1. Cu2HgSnTe4 (space group I-42m): r2SCAN+rVV10 magnetic moment 0.00 μ_B/atom
2. CaV2O6 (space group C2/m): DD-RSH-CAM calculated DD-RSH-CAM minimum direct gap minus fundamental gap 0.03 eV
3. GeK3Te3 (space group C2/c, no. 15): r2SCAN+rVV10 cell volume per atom 36.7 Å³ per atom; vs measured: volume 37.66 Å³/atom (diffraction)
4. NTi3Zn (space group Pm-3m, no. 221): r²SCAN cell volume per atom 13.6 Å³ per atom
5. crednerite (CuMnO2): r2SCAN+DMFT at 600 K, paramagnetic largest instantaneous local magnetic moment along one axis from DMFT 3.96 μ_B, largest dynamically screened local magnetic moment along a single axis in the paramagnetic phase (DMFT) 3.90 μ_B, DMFT band gap in the paramagnetic phase 1.6 eV
6. Co3Ga2Mn3 (space group R3m, no. 160): r²SCAN ρ 8.22 g/cm3, formation energy ΔEcp relative to the most competing phases -4 meV/atom, cohesive energy per atom 3.95 eV per atom, density of states at the Fermi level 0.29 per eV per atom
7. CuNiTi (space group I4mm, no. 107): r²SCAN magnetic moment 0.00 μ_B/atom
8. HO5PSi (space group P21/c, no. 14): HSE06 calculated smallest direct gap 8.10 eV
9. Co4Pd3 (space group I4/mmm): r²SCAN magnetic moment 1.24 μ_B/atom
10. Al5O6(BO3) (space group Cmc21): r2SCAN+rVV10 magnetic moment 0.00 μ_B/atom
11. magnesium chromate (space group Cmcm, no. 63): HSE06 calculated band gap 3.78 eV
12. Cd2Hg2MgTe5 (space group I-4m2, no. 119): AMSET (on r2SCAN's bands) electron drift mobility in the PV cell 801.8 cm²/(V s), hole mobility (μh) of the cell's absorber 30.6 cm²/(V s)
13. H6MgZr2 (space group P-3m1, no. 164): r²SCAN ρ 4.35 g/cm3, formation energy ΔEcp relative to the most competing phases 21 meV/atom, cohesive energy per atom 3.52 eV per atom, density of states at the Fermi level 0.14 per eV per atom
14. AlCaHSi (space group P3m1, no. 156), (0001) slab: r²SCAN surface formation energy 0.78 J m-2
15. Fe7N2Sn (space group P4/mmm, no. 123): PBEsol+DMFT at 600 K with a fixed double counting smaller of the magnetic-ion shares of the valence and conduction band edge states in DMFT, taken as 0 when no gap exists or a wide band sets it 0.00 %, DMFT average long-lived local moment per Fe atom 1.59 μ_B
16. Ge2La3Pd2 (space group Immm, no. 71): r²SCAN magnetic moment 0.00 μ_B/atom
17. orthorhombic platinum silicide (space group Pnma, no. 62): r²SCAN cell volume per atom 15.1 Å³ per atom; vs measured: volume 14.95 Å³/atom (diffraction)
18. NZr2 (space group P42/mnm, no. 136): r²SCAN bulk modulus K 184 GPa
19. LaBi3Ni4O12 (space group P1): r²SCAN cell volume per atom 11.3 Å³ per atom
20. Cr23C6-type B6Fe23: r²SCAN calculated band gap 0.00 eV
21. As3CuGe2 (space group Cc, no. 9): r²SCAN elastic shear modulus 43 GPa, elastic modulus 107 GPa
22. NiV2Te2O10 (space group P-1): r2SCAN+U formation energy from the elements -1.74 eV per atom
23. orthorhombic Y2TiO5 (space group Pnma): HSE06 formation energy from the elements -3.60 eV per atom
24. anti-Ruddlesden-Popper Ca4Sb2O (space group I4/mmm): derived from G0W0 from HSE06 ΔEg (G₀W₀ − HSE06) 0.64 eV
25. AlPS4 (space group P-42c): r2SCAN+rVV10 cell volume per atom 24.0 Å³ per atom; vs measured: AlPS4 (P222): volume 23.99 Å³/atom (diffraction)
26. Ca4H5N (space group Immm, no. 71): AFQMC on cohesion (with the RPA's size correction) cohesive energy from auxiliary-field quantum Monte Carlo 3.07 eV per atom, correlation share of E_coh 31 %
27. LaNi (space group Cmcm, no. 63), (010) slab, non-spin-polarized: r²SCAN surface formation energy 0.60 J m-2
28. Be2MgP2 (space group P-3m1, no. 164): AFQMC on cohesion (against r2SCAN) AFQMC correction to the cohesive energy -0.06 eV per atom
29. B2Cu2SSe3 (space group C2, no. 5): HSE06 magnetic moment 0.00 μ_B/atom
30. Bi2MnO6Sc (space group C2/c, no. 15), (110) slab: r²SCAN (remark: may be polar) surface formation energy 0.99 J m-2
31. χ-Co3W: r²SCAN maximum local magnetic moment 1.13 μ_B, volume magnetization μ0M 0.00 T, modulus of the electron spin polarization P(EF) 0.00 %, min(E_non-FM) − EFM -24 meV per magnetic atom
32. Ir8Ni3 (space group C2/m, no. 12): r²SCAN elastic shear modulus 170 GPa, elastic modulus 435 GPa